Simulation summary

- potassium indium bismuth iodide K₂InBiI₆ [R3]: hybrid DFT (HSE06) atomic volume 48 Å³ per atom
- C$_4$H$_{10}$N$_2$O$_2$ [Pnma], ε$_{biax}$ = +1.6% in the (100) plane, all other strains zero: PBEsol+D3 electron band mass 2.48 m_0
- C$_4$H$_5$N$_3$O$_2$ [P1], ε_[010] = +2%, uniaxial: SOGGA computed minimum direct band gap 2.390 eV
- sodium tantalum iodide NaTaI₆ [C2/m]: rev-vdW-DF2 computed band gap 0.8 eV
- intermetallic Ti$_2$TaSn [P4$_2$/mmc], -1% biaxial strain parallel to (001): SevenNet-l3i5 (machine-learned potential) ΔE vs. the undeformed cell 2.632 meV per atom, direction-averaged in-plane stress σ$_{ip}$ (positive for tension) -2.293 GPa
- intermetallic Pd$_6$AgAl$_2$ [Fmmm]: PET-OMat-S (machine-learned potential) atomic volume 15 Å³ per atom
- gadolinium nickel phosphide GdNi$_2$P$_2$ [I4/mmm], ε_[100] = +1.6%, uniaxial: MACE-MPA-0 (machine-learned potential) atomic volume 14 Å³ per atom
- Ag$_2$CdSe$_3$SiTe [Cm], at 0.5 GPa: SevenNet-l3i5 (machine-learned potential) VRH shear modulus G 11.31 GPa, Hill-averaged Young's modulus 31.29 GPa, Poisson's ratio ν$_H$ in the Hill approximation 0.384, longitudinal wave speed c$_L$ in a polycrystal 3.327 km s⁻¹, transverse sound velocity v$_t$ of the polycrystalline aggregate 1.445 km s⁻¹, θ$_D$ from elastic constants 160.7 K
- Sr2GeS4 [P21/m]: hybrid DFT (HSE06) computed minimum direct band gap 3.593 eV
- manganese palladium arsenide MnPd$_5$As [P4/mmm]: DFT-PBEsol (remark: not the ground state) atomic volume 15 Å³ per atom
- pyrite-type GeN$_2$: TASK reciprocal of the direction-averaged inverse hole effective mass 0.460 m_0, median energy of optical excitations 9.872 eV
- cobalt nickel aluminum silicide CoNiAlSi$_2$ [P2$_1$/m]: SevenNet-0 (machine-learned potential) energy difference ΔE with respect to the P2/c ordered configuration -0.43 meV per atom
- Bi$_2$C$_4$O$_{16}$Rb$_6$S [Fd$\bar{3}$]: DFT-PBEsol computed band gap 0.0 eV
- calcium zirconium oxide CaZrO$_3$ [Cmcm]: DFT-PBEsol atomic volume 13 Å³ per atom [measured: CaZrO3 (Pm-3m): volume 12.99 Å³/atom (diffraction)]
- CaYSe2 [P63/mmc]: DFT-PBEsol DOS near E$_F$ (about ±0.2 eV) 0.377 states/eV per atom, VRH shear modulus G 37.39 GPa, Hill-averaged Young's modulus 94.30 GPa, relative energy vs. the R$\bar{3}$m polymorph 47.34 meV per atom, Poisson's ratio ν$_H$ in the Hill approximation 0.261, longitudinal wave speed c$_L$ in a polycrystal 4.843 km s⁻¹
- zirconium silicide Zr$_2$Si [I4/mcm], ε_[110] = +1.2%, uniaxial: hybrid DFT (HSE06) DOS near E$_F$ (about ±0.2 eV) 0.262 states/eV per atom